First-principles data

- Mn$_{2}$VTe$_{5}$ in P$\bar{1}$, triclinic: r2SCAN+rVV10 atomic volume 25.8 Å³/atom
- SrMgF$_{4}$ in Cmc2$_{1}$, orthorhombic: r²SCAN atomic volume 13.3 Å³/atom [measured: SrMgF4 (P21): volume = 13.31 Å³/atom (298 K, diffraction)]
- Hf$_{7}$Ta$_{7}$O$_{12}$H$_{10}$ in P$\bar{4}$m2, tetragonal: r2SCAN+rVV10 atomic volume 10.2 Å³/atom
- B$_{2}$O$_{2}$S in P6$_{3}$/m, hexagonal: r2SCAN+rVV10 atomic volume 15.4 Å³/atom
- In$_{2}$AlN$_{2}$ in P2$_{1}$, monoclinic: r²SCAN atomic volume 15.6 Å³/atom
- Mg5Se3S2 in I4/mmm: r2SCAN+rVV10 atomic volume 23.3 Å³/atom
- NiCoIr$_{2}$O$_{6}$ in Pmn2$_{1}$, orthorhombic: r2SCAN+U atomic volume 10.7 Å³/atom
- HfZr2O6 in Pbca: r²SCAN atomic volume 11.2 Å³/atom
- Al4Si3 in P-4m2: r²SCAN atomic volume 17.4 Å³/atom
- ZnInGaS$_{4}$ in P2$_{1}$/m, monoclinic: r2SCAN+rVV10 atomic volume 21.4 Å³/atom
- cubic Laves phase YCo2 in Fd-3m: r²SCAN atomic volume 15.4 Å³/atom [measured: volume = 15.65 Å³/atom (diffraction)]
- Ta$_{3}$Re$_{2}$C$_{3}$ in I4/mmm, tetragonal: r²SCAN atomic volume 12.1 Å³/atom
- VCrGe$_{2}$ in P2$_{1}$/c, monoclinic, nonmagnetic calculation: r²SCAN atomic volume 14.4 Å³/atom
- ScRuMoO$_{6}$ in P$\bar{4}$2$_{1}$m, tetragonal: r²SCAN atomic volume 11.2 Å³/atom
- TiW$_{2}$O$_{6}$ in P$\bar{1}$, triclinic: r2SCAN+U atomic volume 11.3 Å³/atom
- Fe2Ni2PdAs4 in P21/m: r2SCAN+rVV10 atomic volume 14.0 Å³/atom
- FeNb$_{11}$O$_{12}$ in I4/mmm, tetragonal: r²SCAN atomic volume 12.4 Å³/atom
- HfTiMn4 in F-43m, no spin: r²SCAN atomic volume 13.1 Å³/atom
- CuBeAlWN4 in I-4: r²SCAN atomic volume 10.4 Å³/atom
- Fe14O21·2H2O in C2: r2SCAN+U+rVV10 atomic volume 9.9 Å³/atom
- Ni$_{3}$Pt$_{2}$Cu$_{3}$ in R$\bar{3}$m, rhombohedral: r²SCAN atomic volume 12.2 Å³/atom
- LiMg2NiO4 in C2/m: r2SCAN+U atomic volume 8.8 Å³/atom
- Mg$_{6}$Pb$_{2}$Si in Immm, orthorhombic: r²SCAN atomic volume 24.7 Å³/atom
- TaVI$_{6}$ in Fdd2, orthorhombic: r²SCAN atomic volume 40.5 Å³/atom